Calculated properties

r2SCAN run on TiSSe, 2D form, +2.4% uniaxial strain in its plane, at right angles to a shortest lattice vector, other dimensions held finished: ⟨dNN⟩ = 2.466 Å, thickness excluding van der Waals radii = 3.061 Å, shortest center-to-vertex distance in the Se coordination polyhedron = 2.574 Å, maximum first-shell Se–neighbour separation r_max = 2.581 Å
SevenNet-0 (machine-learned potential) run on TaMnRuAl (F-43m) finished: longitudinal acoustic velocity (polycrystalline average) = 5.069 km s⁻¹, polycrystalline transverse sound velocity = 2.314 km s⁻¹, Debye temperature derived from elastic moduli = 320.6 K
revPBE+D3(BJ) run on Cs2O (R-3m), +3% shear strain between [0001] and [1-100] (remark: doubtful: it relaxed to a cell whose proportions differ from the given one's by over 8%) finished: orientationally averaged effective hole mass (harmonic average) = 2.659 m_0, E_strain = 0.247 meV/atom, stress in shear = 0.067 GPa
PBE0@PBE run on In4Se3S (P3m1), +6.75% shear strain between [11-20] and [0001] finished: theoretical Eg (direct) = 1.796 eV
r2SCAN run on MgZn4O5 (Imm2) finished: CBM effective mass = 0.23 m_0
PBEsol run on Zn2Cd3S4Te (I-4m2) finished: elastic stiffness coefficient c13 = 53.87 GPa, elastic stiffness coefficient c33 = 77.96 GPa, elastic stiffness coefficient c44 = 21.39 GPa, Poisson's ratio (Voigt–Reuss–Hill average) = 0.362, longitudinal acoustic velocity (polycrystalline average) = 4.173 km s⁻¹, polycrystalline transverse sound velocity = 1.938 km s⁻¹
MACE-MPA-0 (machine-learned potential) run on Cu3In2ScO6 (P-3m1) finished: lowest zone-center optical phonon frequency (negative if imaginary) = 27.07 1/cm
GW (G₀W₀@PBE) run on laurite (ruthenium disulfide) finished: theoretical Eg (direct) = 0.736 eV; vs experiment: smallest direct gap 1.85 eV
MACE-MPA-0 (machine-learned potential) run on In3Ga2AlSb6 (Cm) finished: bulk elastic modulus = 45 GPa
PBEsol run on Y3Sc2AlN6 (Cm), +1.6% biaxial strain in the (100) plane, other dimensions held (remark: doubtful: the gap is so narrow that the bands may be inverted) finished: orientationally averaged effective hole mass (harmonic average) = 0.455 m_0
HSE06 run on hexagonal diamond silicon (P6_3/mmc) finished: theoretical band gap Eg = 1.00 eV; vs experiment: band gap 1.2 eV (4-layer polytype, optical transmission)
r2SCAN+rVV10 run on Ca2BiNbO6 (Amm2) finished: theoretical Eg (direct) = 3.534 eV
PBE run on wurtzite SiGe (P6_3mc) finished: mass density = 3.788 g cm⁻³, ⟨dNN⟩ = 2.425 Å, unit-cell parameter a = 3.952 Å, lattice parameter c = 6.527 Å, average distance from the Ge site to its 4 nearest neighbors = 2.429 Å
PBE run on SnPbZr2O6 (Pmm2) finished: volume = 14.9 Å3/atom
PET-OMat-S (machine-learned potential) run on Fe3CoB4 (C2221) finished: polycrystalline transverse sound velocity = 4.352 km s⁻¹, Debye temperature derived from elastic moduli = 723.4 K
PBE run on HfCrN2 (P-3m1) finished: density of states N(E) averaged over approximately EF ± 0.2 eV = 0.289 states/eV per atom, average band velocity magnitude at EF = 4.484 10⁵ m/s, spin polarization near EF = 33.10 %, maximum atom-resolved spin moment = 2.163 μB
LDA run on MgCd2Se3 (P3m1), P3m1 order with 17% unlike pairs (remark: doubtful: it includes the strain energy of another functional's geometry) finished: E − E(P3m1 order, 33% unlike pairs) = -0.370 meV/atom
PBEsol run on AuGa2 (Fm-3m) finished: density of states N(E) averaged over approximately EF ± 0.2 eV = 0.304 states/eV per atom, average band velocity magnitude at EF = 11.29 10⁵ m/s, m.p. = 693.1 K; vs experiment: melting point 764 K
PBEsol run on Sc2GaN3 (Cm), on the lattice of In2GaN3 finished: theoretical band gap Eg = 2.52 eV
PBE run on Al2TeO6 (P4_2/mnm) finished: mass density = 5.143 g cm⁻³, unit-cell parameter a = 4.508 Å, lattice parameter c = 8.821 Å, average distance from the Al site to its 6 nearest neighbors = 1.922 Å
PBE run on ScNbO4 (P-4m2) finished: orientationally averaged effective hole mass (harmonic average) = 1.414 m_0
PBEsol run on HgGeSe2 (Pmn2_1), -1.2% biaxial strain in the (001) plane finished: volume = 23.0 Å3/atom
GFN1-xTB (tight binding) run on InGaN2 (P-4m2) finished: volume = 14.8 Å3/atom
LDA run on Cd2STe (P-4m2) (remark: without LO-TO splitting) finished: highest optical phonon frequency at Γ = 245 1/cm
PBE0@PBE run on Cd3ZnTe2Se2 (Cmm2), +0.5% biaxial strain in the (010) plane finished: theoretical band gap Eg = 1.92 eV
PBEsol run on Pb2SbVO6 (Pmm2) finished: unit-cell parameter a = 4.049 Å, b-axis length = 7.983 Å, lattice parameter c = 4.092 Å, mass density = 8.576 g cm⁻³, ⟨dNN⟩ = 2.038 Å
RPBE run on WMoO6 (C2/m) (remark: doubtful: it includes the strain energy of another functional's geometry) finished: ΔEf = -1.84 eV/atom
PBEsol+D3 run on L12 lanthanum tristannide finished: volume = 25.8 Å3/atom; vs experiment: volume 27.17 Å³/atom (diffraction)
PET-OMat-S (machine-learned potential) run on B2NP (P3m1) finished: ΔEf = -0.36 eV/atom
PET-MAD-S 1.6 (machine-learned potential) run on ZrTi4N5 (I4/m), -2.4% uniaxial strain along [100] finished: volume = 10.0 Å3/atom
CHGNet 0.3.0 (machine-learned potential) run on orthorhombic dimolybdenum carbide (remark: without LO-TO splitting) finished: highest optical phonon frequency at Γ = 537 1/cm
PBEsol run on CdTiCo6C2 (P4/mmm) finished: volume = 10.5 Å3/atom